DFT results

| Formula | Symmetry | System | Functional | Remark | Result | expt. |
|---|---|---|---|---|---|---|
| Z phase (CrNbN) | - | - | PBEsol | - | density of states within about 0.4 eV of the Fermi level 0.393 states/eV per atom | - |
| pyrite-type NiS2 | Pa-3 | Cl substituting for S, 1 in 16 | LDA | - | density of states within about 0.4 eV of the Fermi level 0.685 states/eV per atom | - |
| tetragonal Al₃Ru₂ | I4/mmm | neutral missing aluminum atom (next to 9 Al and 5 Ru), 45-atom supercell | PBE | - | density of states within about 0.4 eV of the Fermi level 0.384 states/eV per atom | - |
| body-centered cubic Ni | - | - | WC | - | density of states within about 0.4 eV of the Fermi level 1.999 states/eV per atom; spin polarisation near the Fermi level -43.81 %; largest spin moment on one atom 0.512 μB | Ni (Fm-3m): ordered moment 0.62 μB (for Ni, neutron scattering) |
| monoclinic Ni₈Ge₅Si₃ | Pm | bismuth-on-germanium substitution (site 5 of 5), sublattice concentration 1/10 | PBE | - | density of states within about 0.4 eV of the Fermi level 0.352 states/eV per atom | - |
| triclinic Ti₆CN₅ | P-1 | boron-on-nitrogen substitution (site 1 of 3), sublattice concentration 1/10 | PBEsol | - | density of states within about 0.4 eV of the Fermi level 0.351 states/eV per atom | - |
| rhombohedral Al₂Ru₄NbTi | R-3m | tin-on-aluminum substitution, sublattice concentration 1/8 | r2SCAN | doubtful | density of states within about 0.4 eV of the Fermi level 0.363 states/eV per atom | - |
| monoclinic ZnLi₂Si₃ | Cm | - | PBE | - | density of states within about 0.4 eV of the Fermi level 0.168 states/eV per atom | - |
| monoclinic GeSi₃C₆ | Cm | - | GFN1-xTB (tight binding) | - | density of states within about 0.4 eV of the Fermi level 0.181 states/eV per atom | - |
| tetragonal ZrHf₂CN₂ | I4/mmm | - | PBE | - | density of states within about 0.4 eV of the Fermi level 0.229 states/eV per atom | - |
| rhombohedral AlZn | R-3m | lead-on-aluminum substitution, sublattice concentration 1/16 | WC | - | density of states within about 0.4 eV of the Fermi level 0.318 states/eV per atom | - |
| trigonal Al₃NbTi₂ | P-3m1 | indium-on-aluminum substitution (11-fold site), sublattice concentration 1/18 | PBEsol | - | density of states within about 0.4 eV of the Fermi level 0.672 states/eV per atom | - |